{"compound": "Mg3Nb2O8 (magnesium niobium oxide)", "space_group": "C2/m, no. 12", "system": "-4.5% uniaxial deformation along [001]", "method": "HISS", "volume [Å³/atom]": 11.4}
{"compound": "S3 Se1 V8", "space_group": "I4mm, no. 107", "method": "vdW-DF3-opt1", "volume [Å³/atom]": 14.3}
{"compound": "ScRhAu2 intermetallic", "space_group": "P4/mmm, no. 123", "system": "-1.5% uniaxial deformation along [110]", "method": "r2SCAN meta-GGA", "volume [Å³/atom]": 16.5}
{"compound": "SrBi2S6 (strontium bismuth sulfide)", "space_group": "P-31m, no. 162", "system": "-1% uniaxial deformation along [1-100]", "method": "r2SCAN meta-GGA", "volume [Å³/atom]": 28.1}
{"compound": "Sr3Mg2CoO6 (strontium magnesium cobalt oxide)", "space_group": "C2, no. 5", "method": "MACE-MPA-0 (machine-learned potential)", "volume [Å³/atom]": 15.7}
{"compound": "In3AlAs4 (indium aluminum arsenide)", "space_group": "P3m1, no. 156", "method": "r2SCAN+D3(BJ)-ATM", "volume [Å³/atom]": 26.7}
{"compound": "C1 Ge1 Si3 Sn5", "space_group": "Cm, no. 8", "method": "PET-OMat-S (machine-learned potential)", "volume [Å³/atom]": 25.6}
{"compound": "Ca3YLu2Rh6", "space_group": "Cmmm", "method": "r2SCAN+D3(BJ)-ATM", "volume [Å³/atom]": 19.1}
{"compound": "Ba3RhO6 (barium rhodium oxide)", "space_group": "C2/m, no. 12", "method": "HSE06 hybrid DFT", "remark": "not the ground state", "volume [Å³/atom]": 16.5}
{"compound": "PtPdCoNi intermetallic", "space_group": "Imma, no. 74", "method": "EAM (force field)", "volume [Å³/atom]": 12.9}
{"compound": "As4 B4 Ga1 Sb1", "space_group": "Imm2, no. 44", "method": "DFT-LDA", "volume [Å³/atom]": 15.7}
{"compound": "RuRhAu2 intermetallic", "space_group": "F222, no. 22", "method": "r2SCAN meta-GGA", "volume [Å³/atom]": 15.4}
{"compound": "SiGe", "space_group": "P3m1", "system": "at 3 GPa", "method": "GFN1-xTB (tight binding)", "volume [Å³/atom]": 22.3}
{"compound": "Sr2CaO3 (strontium calcium oxide)", "space_group": "P-3m1, no. 164", "system": "+0.5% isotropic strain within the (0001) plane", "method": "DFT (PBEsol)", "volume [Å³/atom]": 15.9}
{"compound": "potassium auride oxide (K3AuO)", "space_group": "Pm-3m, no. 221", "method": "SevenNet-0 (machine-learned potential)", "volume [Å³/atom]": 30.2, "observed": "volume 28.78 Å³/atom (diffraction)"}
{"compound": "W2C", "space_group": "I4/mcm", "method": "r2SCAN meta-GGA", "volume [Å³/atom]": 11.9}